Compound & Space group & System & Theory & Calculated electronic band gap [eV] & measured \\
\hline
ordered Ge0.375Si0.625 & C2/c, no. 15 & - & PW91 & 0.60 & - \\
RbCdSb & P4/nmm & +1.2% biaxial strain in the (001) plane & PBEsol & 0.00 & - \\
zinc-blende tin monocarbide & - & - & GW (G0W0 from LDA) & 1.38 & - \\
Sc2Ge2Te5 & P-3m1, no. 164 & +4.5% shear strain between [1-100] and [0001] & rev-vdW-DF2 & 0.60 & - \\
Ta3W2Ru5 & P2/m, no. 10 & +1% biaxial strain in the (001) plane & PBEsol & 0.00 & - \\
BiSbSe3 & - & 2D sheet, +4.8% biaxial strain in its plane & PBEsol & 0.21 & - \\
ordered In0.75Ga0.25S & I-42m, no. 121 & - & LAK & 0.64 & - \\
Sr2SnTiO6 & P4/mmm, no. 123 & - & PBE & 1.83 & - \\
YScAlN3 & Pm, no. 6 & - & HSEsol & 1.57 & - \\
Zn2Ga2O5 & P63/mmc, no. 194 & - & HSE06@PBE & 2.77 & - \\
Sn3Si3N8 & Pm & -1.2% biaxial strain in the (010) plane & HSE06@PBE & 2.99 & - \\
dialuminum trisulfide (Al2S3) & Cc, no. 9 & - & HSE06@PBE & 3.90 & Al2S3 (wurtzite): band gap = 4.1 eV (298 K) \\
Co2ZrSi2 & I4/mmm & -2.25% uniaxial strain along [110] & WC & 0.00 & - \\
Ti4NiP & P4/mcc, no. 124 & +0.75% biaxial strain in the (100) plane & PBEsol & 0.00 & - \\
HfTi2IrSi4 & Pm, no. 6 & +1.2% biaxial strain in the (001) plane & r2SCAN & 0.00 & - \\
ordered Mg0.5Zn0.5O & P3m1, no. 156 & +1.5% biaxial strain in the (0001) plane, other dimensions held & PBE & 1.65 & Mg0.5Zn0.5O (alloy, P63mc): band gap = 4.5 eV (film) \\